η2-CuAl (C2/m), (010) surface by RPBE -> adsorption energy of whole H2O in RPBE -0.17 eV
CrTi2O6 (P-31m) by GGA-PBEsol -> net magnetic moment 0.2 μB/atom
(11-1) CuAsO4 surface (C2/c) by r²SCAN -> surface energy 0.5 J/m2
In3SnO6 (R-3) by r²SCAN -> shear modulus 52 GPa, Young's modulus 139 GPa
(0001) Fe2Co3Ga surface (P-3m1) by RPBE -> surface energy 2.0 J/m2
tin niobate (C2/c) by HSE -> calculated band gap 2.5 eV; vs experiment: band gap = 2.4 eV
Fe7Co (P-6m2) by r²SCAN -> elongation of the equilibrium shape 1.08, flatness of the equilibrium shape 1, share of the equilibrium shape on its main form of face 49 %, sphericity of the equilibrium shape 0.97, share of the equilibrium shape on {0001} 0.0 %
MnIr2 (Cm) by r²SCAN, from the Fermi surface -> mean plasma frequency 3.51 eV
Zn2InPN4 (I-4) by HSE -> net magnetic moment 0.0 μB/atom
(031) LaNi2PtB surface (Imma), no spin by r²SCAN -> surface energy 1.7 J/m2
(121) Tl9SbTe6 surface (I4) by r²SCAN+rVV10 (remark: perhaps lowered by a distortion) -> surface energy 0.4 J/m2
SrCa2O3 (P-3m1) by an optimally tuned hybrid (PBE-based) -> tuned share of exact exchange at short range 27.3 %, spread of the Wannier function that it's tuned on 1.27 Å²